Simulation summary

SevenNet-l3i5 (machine-learned potential) run on SnGeSiO6 (space group No. 149), -4.5% biaxial strain in the (0001) plane finished: average volume per atom = 9 Å³/atom
mBEEF run on CoPdNi4 (space group No. 216) finished: average volume per atom = 12 Å³/atom
DFT (r2SCAN) run on Sb2Te2Se (space group No. 71) (remark: without LO-TO splitting) finished: maximum zone-center phonon frequency (no LO-TO splitting) = 152 cm-1 [experiment: Sb2Te2Se (rhombohedral tetradymite-type, R-3m): highest zone-centre phonon = 168 cm⁻¹ (300 K, polarised micro-Raman)]
TASK run on Fr2LuAgBr6 (space group Fm-3m) finished: effective mass of electrons = 0.33 m₀
hybrid DFT (HSE06) run on ZrAuRh (space group I4mm) finished: calculated bandgap = 0.0 eV
hybrid DFT (HSE06) run on SrAgBr6 (space group No. 2) finished: calculated bandgap = 0.0 eV
SevenNet-l3i5 (machine-learned potential) run on Cu3InC (space group Pm-3m) finished: aggregate compressional wave velocity V_P = 4.522 km/s, isotropic aggregate V_S = 1.496 km/s, Debye temperature from elastic wave velocities = 214.3 K
revTPSS run on MgVO3 (space group No. 63), +0.8% biaxial strain in the (100) plane finished: net magnetization = 0.2 μB/atom